DFT results

AgCoSbTe3 (space group P2_1, no. 4) / r2SCAN+rVV10 / volume: 23.6 Å³/atom
PtSeS (space group P3m1) / r2SCAN+rVV10 / volume: 19.8 Å³/atom
Ru4Al2Si (space group Pnma, no. 62) / r²SCAN / volume: 13.1 Å³/atom
CsZr4N5 (space group P6_3/mmc, no. 194) / r2SCAN+rVV10 / volume: 14.0 Å³/atom
RuBi2 (space group Pnnm, no. 58) / r2SCAN+rVV10 / volume: 23.7 Å³/atom
CaInTe2 (space group P4/mmm, no. 123) / r2SCAN+rVV10 / volume: 31.1 Å³/atom
NpV2O6 (space group C2/m) / HSE / volume: 12.1 Å³/atom
Ni3(BO3)2 (space group Pnnm) / r2SCAN+U / volume: 9.1 Å³/atom; vs measured: volume 9.07 Å³/atom (diffraction)
CaLaCo2N2 (space group P-4m2, no. 115) / r²SCAN / volume: 15.6 Å³/atom
RbCa2Mo2O8(OH)·H2O (space group P1, no. 1) / HSE / volume: 14.8 Å³/atom
C2SF6 (space group Cm, no. 8), non-spin-polarized / r2SCAN+rVV10 / volume: 13.0 Å³/atom
fcc strontium / r2SCAN+rVV10 / volume: 56.2 Å³/atom; vs measured: volume 56.32 Å³/atom (diffraction)
Er3CoI3 (space group P21/m) / r2SCAN+rVV10 / volume: 29.7 Å³/atom
corundum-type indium oxide (space group R-3c, no. 167) / r²SCAN / volume: 12.8 Å³/atom; vs measured: volume 12.61 Å³/atom (diffraction)
PdBi3 (space group Ccce, no. 68) / r²SCAN / volume: 27.6 Å³/atom
BaHgTe2 (space group Pca21) / r2SCAN+rVV10 / volume: 37.5 Å³/atom
Ba2ThTa2N6 (space group I4/mmm, no. 139) / r²SCAN / volume: 16.2 Å³/atom
NbIr5Sn2 (space group Cmmm, no. 65), non-spin-polarized / r²SCAN / volume: 18.9 Å³/atom
InAl11Sb12 (space group Pmn2_1, no. 31) / r2SCAN+rVV10 / volume: 29.6 Å³/atom
LiCu2TaSe4 (space group P-42m, no. 111) / r²SCAN / volume: 25.0 Å³/atom
Sc16Cu15 (space group Fm-3m, no. 225), non-spin-polarized / r²SCAN / volume: 17.4 Å³/atom
Ca4Cd5O8(OH)F (space group P-3m1, no. 164) / HSE06+D3 / volume: 12.5 Å³/atom
NiIrO3 (space group R3c, no. 161) / r²SCAN / volume: 10.2 Å³/atom
Tl2Zn5Te6 (space group P-4m2, no. 115) / r2SCAN+rVV10 / volume: 29.4 Å³/atom
ZnNiF6 (space group R-3) / HSEsol / volume: 11.0 Å³/atom
Zn3OH2(OH)2 (space group Imm2) / r²SCAN / volume: 10.5 Å³/atom
KNb2W13Bi2 (space group P4/nmm, no. 129), non-spin-polarized / r2SCAN+rVV10 / volume: 20.3 Å³/atom
Rb4U5O15 (space group P4/mmm, no. 123) / r²SCAN / volume: 16.6 Å³/atom
LiTaAl2 (space group P4/mmm, no. 123) / r²SCAN / volume: 15.3 Å³/atom
YSnF7 (space group P2_1, no. 4) / rev-vdW-DF2 / volume: 14.9 Å³/atom; vs measured: volume 14.43 Å³/atom (293 K, diffraction)
Ba3LaHf2Zr2O12 (space group R-3, no. 148) / r²SCAN / volume: 14.5 Å³/atom
Li2LaOs2O7 (space group Cmc2_1, no. 36) / r²SCAN / volume: 11.4 Å³/atom